Formula & Space group & System & Functional & Remark & Result & experiment \\
\hline
Ca$_2$HgPb & Fm$\bar{3}$m & - & GGA-PBEsol & - & lowest optical phonon at the zone centre (negative if imaginary) 48.13 cm⁻¹ & - \\
BaAg2Si2 & I4/mmm & - & HSE12s+SOC & - & calculated band gap 0.00 eV & - \\
MnGa & Pm$\bar{3}$m & - & HISS & doubtful & volume 17.0 Å³/atom & - \\
BaN$_6$ & Fddd & - & PET-MAD-S 1.6 (machine-learned potential) & without LO-TO splitting & highest zone-center phonon 2174 cm-1 & - \\
Sr$_3$Ca$_2$ZnN$_3$Cl$_3$ & Cm & - & mBEEF & doubtful & hole mass (harmonic mean over directions) 1.789 m_e & - \\
GeZr2O6 & Cm & - & r²SCAN & - & static dielectric constant 22.8 & - \\
ScZrRhCu & F-43m & +1.5% biaxial strain in the (001) plane & PET-OMAD-S (machine-learned potential) & - & volume 16.9 Å³/atom & - \\
BaSr$_5$O$_2$S$_4$ & Cm & - & GGA-PBEsol & - & calculated band gap 2.20 eV & - \\
AgHg2InSe4 & I-42m & - & HSE & - & electron effective mass 0.04 m_e & - \\
YPd$_2$AgGa$_2$ & P$\bar{3}$m1 & - & GGA-PBEsol & - & density of states within about 0.2 eV of the Fermi level 0.430 states/eV per atom; shear modulus (Hill average) 39.43 GPa; Young's modulus (Hill average) 106.0 GPa; elastic constant C11 210.9 GPa; elastic constant C12 101.4 GPa; elastic constant C13 80.80 GPa & - \\
Na$_8$SeO$_3$ & Pm$\bar{3}$m & - & HSE & - & calculated band gap 2.86 eV & - \\
RbK3Zn2Se4 & Cm & - & r²SCAN & - & volume 30.2 Å³/atom & - \\
Ti$_2$GeN & R$\bar{3}$m & - & HSE & - & bulk modulus 179 GPa & - \\
La$_4$Zn$_2$O & I4/mmm & - & MACE-MPA-0 (machine-learned potential) & - & shear modulus (Hill average) 23.48 GPa; Young's modulus (Hill average) 61.97 GPa; elastic constant C11 98.00 GPa; elastic constant C12 33.73 GPa; elastic constant C13 43.03 GPa; elastic constant C33 80.61 GPa & - \\
YScCS & P63mc & - & r²SCAN & - & calculated band gap 0.21 eV & - \\
LiFeCl4 & I-4 & - & r²SCAN & - & volume 26.8 Å³/atom & - \\
Ba4ZnAu & P4/mmm & - & MACE-MPA-0 (machine-learned potential) & - & elastic constant C44 5.12 GPa; highest zone-centre vibration of the computed cell 84.66 cm⁻¹; Poisson's ratio (Hill average) 0.336; longitudinal speed of sound in a polycrystal 2.530 km/s; transverse speed of sound in a polycrystal 1.256 km/s; elastic Debye temperature 118.5 K & - \\
NaLiHgF$_6$ & P312 & - & HSEsol & - & density of states within about 0.2 eV of the Fermi level 0.969 states/eV per atom & - \\
V$_3$ZrS$_5$Te$_3$ & P3m1 & - & rVV10 & - & magnetic moment 0.28 μB/atom & - \\
BiSbOS$_2$ & P4/nmm & +3% (001) biaxial strain & SevenNet-l3i5+D3(BJ) (machine-learned potential) & without LO-TO splitting & highest zone-center phonon 487 cm-1 & - \\
NbOFBr$_2$ & C2 & - & SevenNet-l3i5+D3(BJ) (machine-learned potential) & - & volume 23.2 Å³/atom & - \\
CaF2-type CoSi$_2$ & - & +2% (110) biaxial strain & GGA-PBEsol & - & density of states within about 0.2 eV of the Fermi level 0.357 states/eV per atom; mean Fermi velocity 7.152 10⁵ m/s; Drude plasma energy (mean over directions) 6.343 eV; resistivity times mean free path, ρλ (mean over directions) 9.337 10⁻¹⁶ Ω m²; energy relative to the unstrained cell 9.370 meV/atom; mean in-plane stress, positive in tension 5.502 GPa & unstrained CoSi2 (Fm-3m): plasma energy = 5.8 eV (optical) \\
NaGeO$_6$I & P312 & -3% biaxial strain in (0001), no Poisson relaxation & PET-OMat-S (machine-learned potential) & - & energy relative to the unstrained cell 23.56 meV/atom; mean in-plane stress, positive in tension -10.12 GPa & - \\
HgAlSBr & Cm & - & WC & - & calculated smallest direct gap 2.078 eV & - \\
Os3As2 & P-3m1 & - & optB88-vdW & - & density of states within about 0.2 eV of the Fermi level 0.764 states/eV per atom; shear modulus (Hill average) 60.20 GPa; Young's modulus (Hill average) 164.9 GPa; elastic constant C11 317.4 GPa; elastic constant C12 202.4 GPa; elastic constant C13 161.6 GPa & - \\
GaAsS4 & I-4 & - & GGA-PBEsol & doubtful & hole mass (harmonic mean over directions) 0.843 m_e & - \\
MgSc2Cd & Fm-3m & on the lattice of MgSc2In & GGA-PBEsol & - & density of states within about 0.2 eV of the Fermi level 1.098 states/eV per atom; mean Fermi velocity 2.250 10⁵ m/s; Drude plasma energy (mean over directions) 2.662 eV; resistivity times mean free path, ρλ (mean over directions) 17.59 10⁻¹⁶ Ω m² & - \\
TaS & P6$_3$/mmc & - & DFT-LDA & - & lowest optical phonon at the zone centre (negative if imaginary) 108.9 cm⁻¹ & - \\
SrPdAl$_3$ & I4mm & shear strain of +2.25% between the [001] and [110] directions & HISS & - & calculated band gap 0.00 eV & - \\
LaMnGe & P4/nmm & - & GGA-PBEsol & - & density of states within about 0.2 eV of the Fermi level 0.806 states/eV per atom; spin polarisation near the Fermi level -70.62 %; largest spin moment on one atom 2.003 μB & ordered moment = 3.58 μB (for Mn, 2 K, neutron powder diffraction) \\
HfW$_2$Si$_6$ & C222 & - & MS1 & doubtful: the average over energy may be far from the value at the Fermi level itself, and can even change the other way & density of states within about 0.2 eV of the Fermi level 0.232 states/eV per atom & - \\
YCoAl2 & Cmcm & - & LAK & - & calculated band gap 0.00 eV & - \\